First-principles data

MACE-MPA-0 (machine-learned potential) gives CdZnAs2O7 in P1, No. 1 a volume of 13.3 Å³/atom. r2SCAN+D3(BJ)-ATM gives LaAuO (lanthanum gold oxide) in P4/nmm, No. 129 a volume of 20.4 Å³/atom. PET-OMAD-S (machine-learned potential) gives SrYSb (strontium yttrium antimonide) in I4/mmm, No. 139 a volume of 31.9 Å³/atom. DFT-PBEsol predicts that Ti5PdSb2 (titanium palladium antimonide) in I4/mcm, No. 140 has a volume of 17.3 Å³/atom. DFT-PBEsol gives V5Tl intermetallic in Cmmm, No. 65 a volume of 14.3 Å³/atom. DFT-PBEsol gives Sc3CoAl3Sn2 intermetallic in P-62m, No. 189 a volume of 18.6 Å³/atom. DFT-r2SCAN gives Sr2PtH6 (strontium platinum hydride) in Cmce, No. 64 a volume of 12.1 Å³/atom. MACE-MPA-0 (machine-learned potential) gives cubic perovskite ZrBaO3 a volume of 15.4 Å³/atom. When it is measured, the volume is 14.73 Å³/atom (diffraction). DFT-HSE06 predicts that Pb3Se2Te in P-3m1, No. 164 has a volume of 31.0 Å³/atom. DFT-r2SCAN gives ordered Si0.5Ge0.5C2N4 in P-43m, No. 215 a volume of 22.0 Å³/atom. MACE-MPA-0 (machine-learned potential) predicts that Ba2YNbO6 (barium yttrium niobium oxide) in Fm-3m, No. 225 has a volume of 15.7 Å³/atom. When it is measured, the volume is 14.99 Å³/atom (diffraction). DFT-PBEsol predicts that Hf4Mn2Ir4NiPtAl4 in I-42m has a volume of 14.8 Å³/atom. DFT-PBEsol gives YScTe3 (yttrium scandium telluride) in P21/m, No. 11 a volume of 31.4 Å³/atom. MACE-MPA-0 (machine-learned potential) predicts that Co2Pt6Ni intermetallic in Fmmm, No. 69 has a volume of 14.3 Å³/atom. DFT-r2SCAN predicts that Ta2NbW3Al2 intermetallic in C2, No. 5 has a volume of 16.3 Å³/atom. DFT-PBEsol predicts that La2PdN2 (lanthanum palladium nitride) in I4/mmm, No. 139 has a volume of 17.3 Å³/atom.